Calculated properties

1. NaSbTe2 in R-3m: DFT-HSE06 calculated band gap 1.15 eV [experiment: NaSbTe2 (alloy, Fm-3m): band gap 0.47 eV]
2. half-Heusler TiRuSb: DFT-PBE magnetic moment 0.00 μB/atom
3. Bi3InO6 in R3: r2SCAN+U magnetic moment 0.00 μB/atom
4. Hf3N3SeCl in R-3m: r2SCAN with spin-orbit coupling spin splitting at the valence edge in r2SCAN 0.000 meV, Rashba coefficient of the valence edge in r2SCAN 0.00 eV Å, spin splitting at the conduction edge in r2SCAN 0.000 meV, Rashba coefficient of the conduction edge in r2SCAN 0.00 eV Å, valley splitting of the valence edge in r2SCAN 0.000 meV
5. CaCdB2O5 in P21/c: r2SCANh calculated band gap 4.74 eV
6. Zr3Si2 in P4/mbm: DFT-PBE bulk modulus 134 GPa
7. KI in Fd-3m: DFT-PBE calculated least direct gap 2.66 eV [experiment: KI (rocksalt, Fm-3m): band gap 6.2 eV]
8. Be2GeO4 in I-42d: DFT-HSE06 calculated least direct gap 6.00 eV
9. Hf2OsAl3 in P63/mmc, spin-restricted: DFT-r2SCAN volume 16.7 Å³/atom
10. LiLuBr2Cl2 in P2/c, gap: HSE06, wavelength: 589, thickness: 500: an independent-particle absorption spectrum (r2SCAN+rVV10, shifted to HSE06's gap) Abbe number 35.6
11. Cs2MoO2S2 in C2/c: DFT-HSE06 calculated band gap 3.07 eV
12. Pd2IBrCl2 in Pc: r2SCAN+rVV10 calculated band gap 0.52 eV
13. Ca2CrSbO6 in P21/m: r2SCAN+U largest altermagnetic splitting 0.05 eV, mean altermagnetic splitting 0.008 eV, lead of the best altermagnetic order over the best other 1.1 meV per magnetic atom
14. CaCo4P3 in P4/mmm: DFT-r2SCAN density 5.97 g/cm³, cohesive energy 4.58 eV/atom, states at Fermi level 0.381 per eV per atom
15. VMnNi2Sb2 in P-4m2: r2SCAN+rVV10 formation energy -0.32 eV/atom
16. K2Mn(SeO3)2 in R-3m: DFT-PBE density 3.62 g/cm³, cohesive energy 3.99 eV/atom